Calculations on Mn2IrCo in C2/m, monoclinic (+2% (001) biaxial strain) with PBEsol (remark: not the ground state) yield an a-axis length of 8.476 angstrom, a lattice parameter b of 2.612 angstrom, a cell parameter along the c axis of 4.267 angstrom, a density of 12.94 g/cc, an average nearest-neighbor distance ⟨dNN⟩ of 2.455 angstrom and a distance from manganese to the closest atom in its first coordination shell of 2.408 angstrom.
With PBEsol, we obtain for 19H-carborundum in P3m1, trigonal (+4.5% uniaxial deformation along [0001]) an a-axis length of 3.070 angstrom, a cell parameter along the c axis of 50.03 angstrom, a density of 3.098 g/cc, an average nearest-neighbor distance ⟨dNN⟩ of 1.896 angstrom, a distance from carbon to the closest atom in its first coordination shell of 1.895 angstrom and a distance from C to its farthest first-shell neighbor of 1.963 angstrom. In experiments on unstrained SiC (19H, P3m1), a = 3.08, c = 47.85 Å. In experiments on unstrained SiC (α (6H), P63mc), the density is 3.2 g/cm³.
With LDA, we obtain for SnGe3Si2N8 in Pm, monoclinic (+0.5% (001) biaxial strain) an a-axis length of 7.891 angstrom, a lattice parameter b of 3.073 angstrom, a cell parameter along the c axis of 8.005 angstrom, a density of 4.954 g/cc, an average nearest-neighbor distance ⟨dNN⟩ of 1.790 angstrom and a distance from silicon to the closest atom in its first coordination shell of 1.734 angstrom.
With PBEsol, we obtain for Rh in Fm-3m an a-axis length of 3.783 angstrom, a density of 12.63 g/cc and an average nearest-neighbor distance ⟨dNN⟩ of 2.675 angstrom. Experiment gives it a = 3.804 Å (cF4) and a density of 12.41 g/cm³ (at STP).
With PBE+D3(BJ), we obtain for ordered GaTe0.5Se0.5 in R3m, rhombohedral an a-axis length of 3.937 angstrom, a cell parameter along the c axis of 24.28 angstrom, a density of 5.289 g/cc and an average nearest-neighbor distance ⟨dNN⟩ of 2.513 angstrom.
With PBEsol, we obtain for GeSc2Se2Te2 in I-4m2, tetragonal (+1.5% (001) biaxial strain) an a-axis length of 5.682 angstrom, a cell parameter along the c axis of 11.40 angstrom, a density of 5.194 g/cc, an average nearest-neighbor distance ⟨dNN⟩ of 2.777 angstrom, a distance from scandium to the closest atom in its first coordination shell of 2.720 angstrom and a distance from Sc to its farthest first-shell neighbor of 2.844 angstrom.
With PBEsol, we obtain for Co2AgCu in P2/m, monoclinic (+1.5% (001) biaxial strain) an a-axis length of 4.453 angstrom, a lattice parameter b of 2.630 angstrom, a cell parameter along the c axis of 4.520 angstrom, a density of 9.565 g/cc, an average nearest-neighbor distance ⟨dNN⟩ of 2.586 angstrom and a distance from copper to the closest atom in its first coordination shell of 2.586 angstrom.
With PBE+D3(BJ), we obtain for γ-gallium monoselenide an a-axis length of 3.780 angstrom, a cell parameter along the c axis of 23.80 angstrom, a density of 5.032 g/cc, an average nearest-neighbor distance ⟨dNN⟩ of 2.467 angstrom and a d_min(Ga–any atom) of 2.451 angstrom. Experiment gives GaSe (R3m) a = 3.74, c = 23.86 Å (hexagonal, c = 23.86 polytype). Experiment gives GaSe (hexagonal, layered) a density of 5.03 g/cm³.
With PBEsol, we obtain for SrFeCO2 in P4/mmm an a-axis length of 3.988 angstrom, a cell parameter along the c axis of 3.617 angstrom, a density of 5.413 g/cc, an average nearest-neighbor distance ⟨dNN⟩ of 2.059 angstrom, a distance from oxygen to the closest atom in its first coordination shell of 1.994 angstrom and a distance from O to its farthest first-shell neighbor of 1.994 angstrom.
Calculations on ordered Mg0.75Cd0.25F2 in Cmmm, orthorhombic (+4.5% uniaxial deformation along [100]) with PBEsol yield an a-axis length of 6.998 angstrom, a lattice parameter b of 6.786 angstrom, a cell parameter along the c axis of 6.251 angstrom, a density of 3.774 g/cc, an average nearest-neighbor distance ⟨dNN⟩ of 2.032 angstrom and a distance from magnesium to the closest atom in its first coordination shell of 2.018 angstrom.
Calculations on L11 PtCu (-1% (0001) biaxial strain) with r2SCAN yield an a-axis length of 2.697 angstrom, a cell parameter along the c axis of 12.86 angstrom, a density of 15.91 g/cc, an average nearest-neighbor distance ⟨dNN⟩ of 2.649 angstrom, a distance from copper to the closest atom in its first coordination shell of 2.649 angstrom and a distance from Cu to its farthest first-shell neighbor of 2.697 angstrom. As measured, unstrained PtCu (hongshiite, R-3m) has a density of 15.63 g/cm³. As measured, unstrained PtCu (L1_1 (rhombohedral, ordered), R-3m) has a = 2.7, c = 12.9 Å.
With PBEsol, we obtain for FeNiB2 in Amm2, orthorhombic (-1.5% (001) biaxial strain) an a-axis length of 2.946 angstrom, a lattice parameter b of 2.812 angstrom, a cell parameter along the c axis of 7.360 angstrom, a density of 7.417 g/cc, an average nearest-neighbor distance ⟨dNN⟩ of 1.954 angstrom and a distance from iron to the closest atom in its first coordination shell of 2.099 angstrom.
Calculations on FeOsO4 in C2/m, monoclinic with PBE+U yield an a-axis length of 9.549 angstrom, a lattice parameter b of 5.767 angstrom, a cell parameter along the c axis of 4.774 angstrom and a β angle of the conventional unit cell of 93.60 degrees.
Calculations on PdCo3Si2 in P-3m1, trigonal (at 3 gigapascals) with PBE yield an a-axis length of 3.931 angstrom, a cell parameter along the c axis of 5.170 angstrom, a density of 8.144 g/cc, an average nearest-neighbor distance ⟨dNN⟩ of 2.370 angstrom and an average distance from the Co site to its first coordination shell of 2.536 angstrom.
Calculations on rhombohedral RbGeI3 in R3m with PBEsol yield an a-axis length of 8.212 angstrom, a cell parameter along the c axis of 10.09 angstrom and a density of 4.553 g/cc.
Calculations on TaVO5 in P2/m, monoclinic with PBEsol yield an a-axis length of 6.519 angstrom, a lattice parameter b of 3.609 angstrom, a cell parameter along the c axis of 7.471 angstrom, a density of 5.989 g/cc, an average nearest-neighbor distance ⟨dNN⟩ of 1.819 angstrom and a β angle of the conventional unit cell of 100.2 degrees.
With PBE+U, we obtain for Cs3MgNi2F9 in P63/mmc, hexagonal an a-axis length of 6.112 angstrom and a cell parameter along the c axis of 14.74 angstrom.
With PBEsol, we obtain for In5AlP4As2 in Cm, monoclinic (+2% (001) biaxial strain) an a-axis length of 22.05 angstrom, a lattice parameter b of 4.239 angstrom, a cell parameter along the c axis of 7.132 angstrom, a density of 4.638 g/cc, an average nearest-neighbor distance ⟨dNN⟩ of 2.520 angstrom and a distance from arsenic to the closest atom in its first coordination shell of 2.499 angstrom.
With r2SCAN+rVV10, we obtain for Al2B2N3P in P-6m2, hexagonal an a-axis length of 3.196 angstrom, a cell parameter along the c axis of 13.83 angstrom, a density of 2.016 g/cc and an average nearest-neighbor distance ⟨dNN⟩ of 1.845 angstrom.
With PBEsol, we obtain for YSc2InN4 in I4/mmm, tetragonal an a-axis length of 4.641 angstrom, a cell parameter along the c axis of 9.212 angstrom, a density of 5.852 g/cc and an average nearest-neighbor distance ⟨dNN⟩ of 2.303 angstrom.
Calculations on Fe3Co2Ni in P4/mmm, tetragonal with LDA yield an a-axis length of 2.810 angstrom, a cell parameter along the c axis of 8.033 angstrom, a density of 9.010 g/cc, an average nearest-neighbor distance ⟨dNN⟩ of 2.391 angstrom, a distance from iron to the closest atom in its first coordination shell of 2.385 angstrom and a distance from Fe to its farthest first-shell neighbor of 2.810 angstrom.
With r2SCAN, we obtain for BaCaW2O8 in I-4, tetragonal (at 15 gigapascals) an a-axis length of 5.261 angstrom, a cell parameter along the c axis of 11.14 angstrom, a density of 7.246 g/cc, an average nearest-neighbor distance ⟨dNN⟩ of 1.888 angstrom, a distance from barium to the closest atom in its first coordination shell of 2.532 angstrom and a distance from Ba to its farthest first-shell neighbor of 2.548 angstrom.
Calculations on a 2D sheet of GeP (germanium monophosphide) with PBEsol yield an a-axis length of 3.606 angstrom, a lattice parameter b of 21.13 angstrom, an average nearest-neighbor distance ⟨dNN⟩ of 2.340 angstrom and a thickness t measured between outermost atomic centres of 4.940 angstrom.
Calculations on trigonal platinum dibismuthide in P31m, trigonal with r2SCAN yield an a-axis length of 6.629 angstrom, a cell parameter along the c axis of 6.342 angstrom, a density of 12.65 g/cc, an average nearest-neighbor distance ⟨dNN⟩ of 2.786 angstrom, a distance from bismuth to the closest atom in its first coordination shell of 2.742 angstrom and a distance from Bi to its farthest first-shell neighbor of 2.850 angstrom. Experimentally, PtBi2 (P31m) has a = 6.571, c = 6.159 Å (trigonal layered, single crystal). Experimentally, PtBi2 (pyrite, Pa-3) has a density of 13.526 g/cm³ (298 K).